Simulation summary

SnSe7 (P-1) by r²SCAN+rVV10 => D_calc 5.13 g/cc, formation energy with respect to competing phases 48 meV per atom, cohesive energy Ec 2.92 eV per atom
Ni9S8 (Fm-3m) by r2SCAN => total magnetic moment per atom 0.3 μ_B/atom
Ga2HgS2 (Pbca) by r²SCAN+rVV10 => D_calc 5.64 g/cc, formation energy with respect to competing phases 98 meV per atom, cohesive energy Ec 3.11 eV per atom
Fe2Ca2O5 (P-3m1) by r²SCAN+U => total magnetic moment per atom 0.0 μ_B/atom
CoO2 (Pnnm) by r²SCAN+U+rVV10 => V/N 8 Å^3/atom; vs experimental value: CoO2 (Cm): volume 10.12 Å³/atom (diffraction)
Cu5C2S (P3) by r2SCAN => V/N 13 Å^3/atom
Pt9Si (P4/m) by r2SCAN => calculated band-gap energy 0.0 eV
MoAuN (P2_1/m) by r2SCAN => D_calc 13.26 g/cc, formation energy with respect to competing phases 52 meV per atom, cohesive energy Ec 4.93 eV per atom, density of states at the Fermi level 0.35 per eV per atom
Mg3CoAl2O8 (C2/m) by r²SCAN+U => modulus of rigidity 90 GPa, Young's modulus 231 GPa
CaScCF (C2/m) by r2SCAN => D_calc 3.18 g/cc, formation energy with respect to competing phases 108 meV per atom, cohesive energy Ec 5.44 eV per atom
Ni3Si2O9H4 (P31m) by r²SCAN+U => D_calc 3.57 g/cc, formation energy with respect to competing phases -13 meV per atom
MoCrYN4 (P4_122) by r2SCAN => maximum magnetic moment on an individual atom 2.33 μ_B, volume magnetization μ0M 0.00 T, energy change from FM to the most stable non-FM ordering -45 meV per magnetic atom